Calculated properties

Formula & Symmetry & Case & Method & Remark & Result & observed \\
\hline
HfO8Si2Zr & I-4m2, no. 119 & - & DFT-LDA & - & mean atomic volume 11 Å^3/atom & - \\
CMoNNb & P3m1, no. 156 & - & DFT-LDA & - & DOS near EF (about ±0.4 eV) 0.364 states/eV per atom & - \\
GeFe2O4 & Fd-3m & - & DFT-LDA & - & net magnetization 1.1 μ_B/atom & - \\
Au3Pd2 & - & slab cut parallel to the (100) plane, about 8 Å thick ({211} on the underlying cubic axes), with Co for the outermost Pd & DFT (PBEsol) & - & electron work function 4.7 eV & - \\
InN & F-43m & (110) surface, 3.6 Å film & HSE06 hybrid DFT & - & theoretical minimum vertical band gap 2.017 eV & bulk InN (zincblende, F-43m): band gap 0.61 eV (direct) \\
(110)-oriented chalcopyrite AlCuTe2 surface & - & 4.2 Å film & HSE06 hybrid DFT & - & theoretical minimum vertical band gap 2.616 eV & bulk AlCuTe2 (I-42d): band gap 2.06 eV \\
γ-GaSe & R3m, no. 160 & 2D slab, 3 layers & PBE+D3(BJ) & - & ionization potential (IP) 5.3 eV & GaSe (phase not stated): ionisation energy 5.4 eV \\
(010)-oriented Al2AsP surface & Pmc21, no. 26 & 13.6 Å film & HSE06@PBE & - & ionization potential (IP) 5.8 eV & - \\
Mo7N8W & Cm, no. 8 & - & DFT (PBE) & - & lattice parameter along the a axis 9.985 Å; unit-cell parameter b 5.742 Å; cell length c 5.673 Å & - \\
S2Se2SnZr & Pm, no. 6 & I_Se (next to 2 Sn and 1 Zr), 1 in 8 & PBE+D3(BJ) & - & lattice parameter along the a axis 6.043 Å; unit-cell parameter b 3.715 Å; cell length c 6.613 Å; mean distance between the dopant and its 3 nearest neighbours 3.020 Å; change in average atomic volume 3.752 % & - \\
SSeSn & - & 2D slab & PBE+D3(BJ) & doubtful & ionization potential (IP) 6.4 eV & - \\
As5In8P3 & Pm, no. 6 & - & DFT-LDA & - & theoretical energy of the lowest unoccupied state relative to the highest occupied state 0.000 eV & - \\
Br2Zn & - & 2D slab & DFT (PBEsol) & - & electron affinity χ 3.5 eV & - \\
ZrTiO4 & Pmma & Nb substituting for Ti, 12.5% Nb & DFT (PBE) & doubtful & total magnetization of the cell 0.097 μB; largest local magnetic moment (spin contribution) 0.021 μB & - \\
Ge2PBr & Pmn21 & sheet, 1 layer & rev-vdW-DF2 & - & ionization potential (IP) 5.7 eV & - \\
Sr2HfZrO6 & I4/m & - & optB88-vdW & doubtful: it includes the strain energy of another functional's geometry & heat of formation -3.7 eV per atom & - \\
Se3TeZn4 & P1, no. 1 & - & DFT-LDA & - & electron band mass 0.09 m_e & - \\
CMoW & Pnc2, no. 30 & - & PET-MAD-S 1.6 (machine-learned potential) & - & heat of formation -0.1 eV per atom & - \\
Sn4As3 & R-3m & (10-11) surface, 7.0 Å film & r2SCAN meta-GGA & doubtful: it includes the strain energy of another functional's geometry & surface formation energy 0.5 J m⁻² & - \\
Y2Sc2InN5 & R3m & neutral Sc-on-Y antisite (site 2 of 2), 30-atom cell, from the pure elements & DFT (PBE) & doubtful: it includes the strain energy of another functional's geometry & formation enthalpy -0.5 eV & - \\
BaSrTi2O6 & P4mm & neutral O vacancy (site 1 of 4), 30-atom cell, from the pure elements & SevenNet-0 (machine-learned potential) & - & formation enthalpy 5.0 eV & - \\
BaSeS & Cc & (010) surface, 9.6 Å film & PBE+D3 & - & theoretical band-gap energy 1.4 eV & - \\
Ga3Al3AsSb5 & Cm & - & DFT-LDA & - & lattice parameter along the a axis 22.05 Å; unit-cell parameter b 4.256 Å; cell length c 7.349 Å; ρ 4.971 g cm⁻³; avg. NN distance rNN 2.569 Å; conventional-cell β 109.4 degrees & - \\
AlIn2N4Sc & Pmmm, no. 47 & - & DFT (PBE) & doubtful & hole effective mass mh* harmonically averaged over directions 0.504 m_e & - \\